Crystal; Space group; System; Theory; V/N [Å³/atom]; experiment
Mo2N6W; P63/mmc; -; r2SCAN meta-GGA; 9.5; -
InW2N5; P2/m; -; r2SCAN meta-GGA; 15.7; -
Mg2O5Y2; P-1; no spin; r²SCAN+U; 12.5; -
Be6Co5Cu3; P4/mmm; -; DFT (PBEsol); 9.1; -
BaSr2Pb2Sn4; C2/m; -; r²SCAN+rVV10; 34.1; -
CuS2; C2/m; -; r2SCAN meta-GGA; 16.7; CuS2 (P21): volume = 15.50 Å³/atom (293 K, diffraction)
HfO5W; P-1; -; HSE06+D3; 12.0; -
ReSiTa2; P42/nbc; -; r2SCAN meta-GGA; 15.7; -
Bi2GeTe4; R-3m; -; vdW-DF3-opt2; 32.3; volume = 29.61 Å³/atom (diffraction)
LiAsF6 (lithium hexafluoroarsenate(V)); R-3; -; r2SCAN meta-GGA; 11.5; -
La2MnN2P; P4/mmm; -; r2SCAN meta-GGA; 17.3; -
Al11Mn4; P-1; no spin; r2SCAN meta-GGA; 13.7; Al11Mn4 (P-1): volume = 14.45 Å³/atom (diffraction)
FePd3Si2; P21/m; -; DFT (PBEsol); 13.3; -
AlInMn2Ti4; P-4m2; -; r2SCAN meta-GGA; 16.5; -
BiCu2O3; I4/mmm; -; r²SCAN+rVV10; 12.6; -
Al2O3; Cc; -; r2SCAN meta-GGA; 12.6; Al2O3 (R-3c): volume = 8.50 Å³/atom (diffraction)
GaO6SnTa; P42nm; -; r²SCAN+rVV10; 11.2; -
Ba4Zn3Fe2Si3O16; P1; -; HSE06 hybrid DFT; 15.0; -
MoO6SbSc; Pbca; -; r²SCAN+rVV10; 13.0; -
BeCs2Mn4P4; P-4m2; -; r²SCAN+rVV10; 25.2; -
CNb6; P21/m; no spin; r2SCAN meta-GGA; 16.2; -
TeSe5; C2; -; r²SCAN+rVV10; 27.9; -
As3NbO3; P-1; no spin; r²SCAN+rVV10; 16.8; -
AuCoCu2GeRe; P4/nmm; -; r2SCAN meta-GGA; 13.3; -